DFT results

When Sc2HfZr2Co2 in P1 is calculated with PET-OMat-S (machine-learned potential), the formation energy is -0.24 eV/atom.
When a neutral Hf vacancy (site 1 of 2) in ScIn2Hf4N7 in C2/m (28-atom cell, from the pure elements) is calculated with HSE (remark: doubtful: it includes the strain energy of another functional's geometry), the formation energy is 1.89 eV.
We ran SG4 on Bi2Sb2Ga2Te9 in C2/m and found that its density of states within about 0.4 eV of the Fermi level is 0.249 states/eV per atom.
When RuCo$_{2}$Cu in I$\bar{4}$m2 is calculated with r²SCAN, the volume is 12.1 Å³/atom.
When Mg$_{2}$Rh in I4/mmm is calculated with r²SCAN+rVV10, the density of states within about 0.2 eV of the Fermi level is 0.307 states/eV per atom and the mean Fermi velocity is 7.741 10⁵ m/s.
We ran HSEsol on the (010) face of V$_{2}$Ti$_{2}$O$_{7}$ in P$\bar{1}$ (t$_{film}$ = 5.0 Å) and found that its net magnetic moment is 0.36 μB/atom.
We ran HSE12s on the (010) face of Ca$_{2}$Cu$_{2}$Ga in C2/c (t$_{film}$ = 11.1 Å) and found that its work function is 3.12 eV.
We ran HSE on NbPdSi in P$\bar{6}$2m and found that its density of states within about 0.2 eV of the Fermi level is 0.647 states/eV per atom.
When the (110) surface of PdTl2F6 in Fm-3m (6.0 Å film) is calculated with r²SCAN, the calculated band gap is 2.24 eV.
We ran GGA-PBEsol on a neutral calcium-on-gold antisite defect in Ca$_{2}$Pd$_{3}$Au in R$\bar{3}$m (24-atom cell, chemical potentials of the pure elements) and found that its formation energy is 1.33 eV.
We ran GGA-PBEsol on the (110) face of Co$_{3}$Pt$_{5}$ in P4/mmm (t$_{film}$ = 7.6 Å) and found that its net magnetic moment is 0.96 μB/atom.
We ran HSE on a (100) thin film of KNa$_{2}$VSe$_{4}$ (~11 Å thick, indexed on the ordered crystal's axes) and found that its electron affinity is 4.21 eV.
When a copper-for-gold substitution (site 1 of 2) in AuAg$_{2}$ in P$\bar{6}$2m (1 of 9 replaced) is calculated with r²SCAN-L (remark: doubtful: it includes the strain energy of another functional's geometry), the substitution energy is 0.39 eV.
We ran PBEsol0 on ordered ZnSe$_{0.5}$Te$_{0.5}$ in I$\bar{4}$2d and found that its volume is 24.9 Å³/atom.
When the (100) surface of TmVO4 in I41/amd (3.5 Å film) is calculated with HSE, the calculated band gap is 4.84 eV. Experimentally, bulk TmVO4 (I41/amd) has a band gap of 3.7 eV (optical measurement).
We ran GGA-PBEsol on MgMnCu$_{2}$S$_{4}$ in I$\bar{4}$2m and found that its bulk modulus is 80 GPa.
When the (10$\bar{1}$0) face of Sc$_{3}$PdAl$_{3}$Si$_{2}$ in P$\bar{6}$2m (t$_{film}$ = 22.8 Å) is calculated with GGA-PBEsol, the density of states within about 0.2 eV of the Fermi level is 0.387 states/eV per atom.
When a (110) thin film of KNa$_{2}$P (~8 Å thick, indexed on the ordered crystal's axes, outermost Na replaced by Ag) is calculated with GGA-PBEsol, the work function is 3.36 eV.
When a cobalt-for-nickel substitution in ε-FeSi-type nickel monosilicide (x_Co = 25%) is calculated with PBEsol+DMFT, the largest lasting moment of a d shell in the paramagnet is 0.022 μB and the largest instantaneous moment of a d shell is 1.313 μB.
When the (001) face of scandium sesquitelluride in Fddd (t$_{film}$ = 18.2 Å) is calculated with GGA-PBEsol, the surface energy is 0.41 J/m2.
We ran DFT-LDA on the (100) surface of FePt in C2/m (17.3 Å film) and found that its calculated band gap is 0.00 eV. In the lab, bulk FePt (P4/mmm) shows a band gap of 0 eV (metallic, no gap).
When the (100) face of SrTeF$_{6}$ in C2/m (t$_{film}$ = 4.5 Å) is calculated with GGA-PBEsol, the ionization energy is 6.67 eV.
We ran r²SCAN on a neutral native copper interstitial in Ca$_{2}$IrCuN in P4/mmm (supercell of 30 atoms) and found that its density of states within about 0.4 eV of the Fermi level is 0.345 states/eV per atom.
We ran HSEsol on Ba$_{5}$SrTiO$_{8}$ in Immm (remark: doubtful: it includes the strain energy of another functional's geometry) and found that its energy of mixing from Sr6TiO8 and Ba6TiO8 in the Fm-3m structure is 11.18 meV/atom.